Simulation summary

compound	symmetry	system	method	volume [A^3/atom]	observed
rhombohedral NaSn2As2	R-3m	biaxial ε∥ = -0.75%, (0001) plane	r2SCAN	25.6	unstrained NaSn2As2 (R-3m): volume = 25.55 Å³/atom (diffraction)